Computed values

defect chalcopyrite HgGa$_{2}$Te$_{4}$ (space group I$\bar{4}$, tetragonal)
functional: HSE06@PBE
calculated smallest valence-to-conduction band gap at the same k-point: 1.449 eV

Ge2SiN4 (space group I-42d), +1.5% uniaxial strain along [100]
functional: HSE06@PBE
calculated smallest valence-to-conduction band gap at the same k-point: 3.810 eV

ScCuS$_{2}$ (space group P3m1, trigonal), under 3 GPa pressure
functional: GW (G0W0@LDA)
calculated smallest valence-to-conduction band gap at the same k-point: 2.661 eV
expt.: ScCuS2 (P3m1) at ambient pressure: smallest direct gap 2.3 eV (optical absorption)

InAs
functional: HSEsol
calculated smallest valence-to-conduction band gap at the same k-point: 0.365 eV
expt.: band gap 0.35 eV (zincblende, 300 K)

BaPbZr$_{2}$O$_{6}$ (space group Cm, monoclinic), -2.25% equibiaxial strain in (100), other strain components zero
functional: PBEsol
calculated smallest valence-to-conduction band gap at the same k-point: 3.724 eV

In$_{3}$GaP$_{2}$As$_{2}$ (space group R3m, rhombohedral)
functional: HSE06
calculated smallest valence-to-conduction band gap at the same k-point: 0.609 eV

Ta$_{3}$NbN$_{4}$ (space group C2, monoclinic), +1.12% [010]/[100] shear strain
functional: rev-vdW-DF2
calculated smallest valence-to-conduction band gap at the same k-point: 0.787 eV

BaSrTi$_{2}$O$_{6}$ (space group Amm2, orthorhombic)
functional: PW91
calculated smallest valence-to-conduction band gap at the same k-point: 2.124 eV
expt.: BaSrTi2O6 (alloy, Pm-3m): smallest direct gap 3.96 eV (film, optical transmittance)